Li8SnGeO8 [Amm2] (+1.5% shear strain between [010] and [001]) was studied in evGW@r2SCAN, where its calculated minimum vertical band gap equals 6.799 eV and its median of the optical transition energies equals 13.61 eV. Within B1WC, cubic NaSrHfNbO6 [F-43m] is found to have a calculated minimum vertical band gap of 3.892 eV. Within HSE06 hybrid DFT, CuTaF6 [P42/mcm] (on the lattice of NaTaF6) is found to have a calculated minimum vertical band gap of 3.905 eV. B1 YN was studied in DFT (PBEsol) (remark: doubtful: the gap is so narrow that the bands may be crossed or inverted), where its calculated minimum vertical band gap equals 0.444 eV. As measured, it has a smallest direct gap of 1.45 eV (powder, optical absorption edge). Within HSEsol, tetragonal Sc5InN6 [P4/mmm] (-3% (001) biaxial strain, out-of-plane dimension fixed) is found to have a calculated minimum vertical band gap of 0.973 eV. monoclinic In2Se5 [Cc] was studied in HSE06+D3(BJ), where its calculated minimum vertical band gap equals 2.006 eV. Within HSE06 hybrid DFT, tetragonal Ag2CuPTe4 [I-4] is found to have a calculated minimum vertical band gap of 0.527 eV. orthorhombic SrIn2O4 [Ama2] was studied in r2SCAN meta-GGA, where its calculated minimum vertical band gap equals 1.785 eV. In experiments on SrIn2O4 (tunnel structure, Pnma), the band gap is 3.6 eV. Within sX-LDA, monoclinic BaSrLaTaO6 [Cm] (under uniaxial strain of +1.5% in the [001] direction) is found to have a calculated minimum vertical band gap of 4.981 eV. Within PBEsol+D3, hexagonal SrHOBr [P63mc] is found to have a calculated minimum vertical band gap of 4.381 eV. Within DSH, orthorhombic SrSO [Imm2] is found to have a calculated minimum vertical band gap of 4.305 eV. double perovskite Ba2YSbO6 (+6.75% shear deformation between [110] and [001]) was studied in vdW-DF3-opt1, where its calculated minimum vertical band gap equals 3.898 eV. Within HSE06@PBE, orthorhombic GeSi2O6 [C222] (ε_biax = +1.6% in the (001) plane) is found to have a calculated minimum vertical band gap of 6.699 eV. Within HSE12, triclinic C7H6ClNO4S [P-1] (under uniaxial strain of -1% in the [001] direction) (remark: doubtful: the cell may not be fully relaxed) is found to have a calculated minimum vertical band gap of 4.001 eV. Kr [Fm-3m] was studied in HSE06+D3, where its calculated minimum vertical band gap equals 8.642 eV. Experiment gives Kr (solid, Fm-3m) a band gap of 11.6 eV (single crystal). Within WC, orthorhombic ordered AuIn0.25Ga0.25Al0.5S2 [Amm2] is found to have a calculated minimum vertical band gap of 0.254 eV. monoclinic SnBi4S7 [Cm] (in the unit cell of GeBi4S7) was studied in rev-vdW-DF2, where its calculated minimum vertical band gap equals 0.312 eV. rhombohedral ordered In0.75Ga0.25Se0.75S0.25 [R3m] (+3.6% shear deformation between [11-20] and [0001]) was studied in PBE0, where its calculated minimum vertical band gap equals 1.819 eV. Within DD-RSH-CAM, rhombohedral RbPbBr3 [R-3c] is found to have a calculated minimum vertical band gap of 3.635 eV. monoclinic MgCd2Zn3Te6 [Cm] (-2.25% (010) biaxial strain, out-of-plane dimension fixed) was studied in r2SCAN meta-GGA, where its calculated minimum vertical band gap equals 1.560 eV. Within HSE06 hybrid DFT, wurtz-stannite Cu2ZnSiS4 (under uniaxial strain of +4.5% in the [010] direction) is found to have a calculated minimum vertical band gap of 2.744 eV. Experimentally, unstrained Cu2ZnSiS4 (wurtz-stannite, Pmn21) has a smallest direct gap of 3.32 eV (300 K). tetragonal AgInTe2 [I-42d] (ε_biax = +0.5% in the (100) plane) was studied in HSE06 hybrid DFT, where its calculated minimum vertical band gap equals 0.983 eV, its strain energy per atom equals 0.227 meV atom⁻¹ and its average of the two in-plane principal stresses (tension taken as positive) equals 0.210 GPa. In experiments on unstrained AgInTe2 (I-42d), the smallest direct gap is 1.12 eV (300 K, absorption). Within SCAN, rhombohedral AlBAs2 [R3m] is found to have a calculated minimum vertical band gap of 0.883 eV. Within HSE06 hybrid DFT, chalcopyrite MgSiP2 [I-42d] is found to have a calculated minimum vertical band gap of 2.003 eV and a directionally averaged hole effective mass (harmonic mean) of 0.355 m_e. When it is measured, the band gap is 2.2 eV. Within AM05, orthorhombic CsPbBr3 is found to have a calculated minimum vertical band gap of 2.960 eV. tetragonal K2MgCl2I2 [I4/mmm] (under 1.5 GPa) was studied in HSE06 hybrid DFT, where its calculated minimum vertical band gap equals 4.880 eV and its median of the optical transition energies equals 9.373 eV. Within vdW-DF2, tetragonal Zr4Pd4In2BiSb [I-4] is found to have a calculated minimum vertical band gap of 0.470 eV. Within HSE06+D3, gamma-InSe (under uniaxial strain of -1% in the [1-100] direction) is found to have a calculated minimum vertical band gap of 1.284 eV, a strain energy per atom of 0.586 meV atom⁻¹ and a longitudinal stress in uniaxial tension (+) or compression (−) of -0.608 GPa. In the lab, unstrained InSe (rhombohedral, R3m) shows a smallest direct gap of 1.35 eV. orthorhombic ordered Ga0.8Al0.2As0.2P0.8 [Imm2] was studied in HLE16, where its calculated minimum vertical band gap equals 2.077 eV. Within DD-r2SCANH, CS2 [Pbcn] is found to have a calculated minimum vertical band gap of 5.672 eV. triclinic BaAu2SiS3Se [P1] was studied in r2SCAN meta-GGA, where its calculated minimum vertical band gap equals 1.790 eV. monoclinic C3H3BrN2O3 [P21/m] was studied in HSEsol, where its calculated minimum vertical band gap equals 4.282 eV.